DFT-HSE06 gives O4 Pd1 Tb2 in No. 64 (remark: 4f levels left out) a calculated min. direct gap of 1.97 eV.
DFT-HSE06 gives K2S in Fm-3m a calculated min. direct gap of 3.57 eV.
DFT-HSE06 predicts that MnAl2O4 spinel has a calculated min. direct gap of 4.62 eV.
DFT-HSE06 predicts that Bi1 Ga1 O6 Te1 in No. 149 has a calculated min. direct gap of 3.74 eV and a calculated SOC-corrected band gap of 2.98 eV. In the lab, it shows a band gap of 3.49 eV (298 K, UV-vis diffuse reflectance).
DFT-HSE06 predicts that C1 Cd1 N2 in No. 166 has a calculated min. direct gap of 3.75 eV.
DFT-HSE06 gives Magnéli phase V4O7 a calculated min. direct gap of 0.94 eV. As measured, V4O7 (P-1) has a band gap of 0.15 eV.
DFT-HSE06 gives Mg5 O1 S4 in No. 119 a calculated min. direct gap of 4.53 eV.
DFT-HSE06 gives NaCl-type SrO a calculated min. direct gap of 4.88 eV, a calculated SOC-corrected band gap of 4.77 eV, a crystallographic density Dx of 5.03 g/cc and an energy relative to competing phases of -777 meV per atom. Measurements on it find a smallest direct gap of 5.79 eV (at X, at an unstated temperature, by optical measurements, on a single crystal), a band gap of 5.8 eV and a density of 5.04 g/cm³.
DFT-HSE06 gives BiO2 in C2/c a calculated min. direct gap of 2.40 eV. In the lab, it shows an optical gap of 2.0 eV (at an unstated temperature).
DFT-r2SCAN predicts that Al2 Mg1 O4 in No. 160 has a calculated min. direct gap of 5.49 eV.
DFT-r2SCAN gives Ba3 Nb2 O8 in No. 148 a calculated min. direct gap of 5.45 eV.
DFT-HSE06 predicts that LiTlS in P4/nmm has a calculated min. direct gap of 1.96 eV and a calculated SOC-corrected band gap of 1.38 eV.
DFT-HSE06 gives α-Na3AlF6 a calculated min. direct gap of 9.43 eV.
r2SCAN+U predicts that K3V3O8 in P-3m1 has a calculated min. direct gap of 1.43 eV.
HSE06+D3 gives Ag1 Al1 Mg2 S4 in No. 31 a calculated min. direct gap of 4.05 eV, a crystallographic density Dx of 3.04 g/cc and an energy relative to competing phases of 50 meV per atom.
DFT-HSE06 predicts that Sn5W8O22 in P63/m has a calculated min. direct gap of 2.40 eV and a calculated SOC-corrected band gap of 2.27 eV.
DFT-HSE06 gives La1 Mn1 Nb1 O6 Sr1 in No. 4 a calculated min. direct gap of 3.33 eV and a calculated SOC-corrected band gap of 3.33 eV.
DFT-r2SCAN predicts that As1 La1 O3 in No. 11 has a calculated min. direct gap of 3.18 eV.
DFT-HSE06 gives Ag2ZnIn2S5 in Cm a calculated min. direct gap of 1.26 eV, a crystallographic density Dx of 4.70 g/cc and an energy relative to competing phases of 21 meV per atom.
DFT-HSE06 predicts that Al2 Te6 Zn3 in No. 146 has a calculated min. direct gap of 2.46 eV and a calculated SOC-corrected band gap of 2.22 eV.
DFT-HSE06 predicts that Rb2 Te2 in No. 189 has a calculated min. direct gap of 1.76 eV.
DFT-HSE06 predicts that α-V2O5 in Pmmn has a calculated min. direct gap of 3.62 eV. Measurements on it find a smallest direct gap of 2.3 eV (powder, diffuse reflectance).
DFT-HSE06 gives Er1 I6 Na3 in No. 5 (remark: 4f levels left out) a calculated min. direct gap of 4.46 eV and a calculated SOC-corrected band gap of 4.04 eV.
r2SCAN+U gives Ba2Mn(OH)6 in P21/c a calculated min. direct gap of 3.02 eV and a calculated SOC-corrected band gap of 3.00 eV.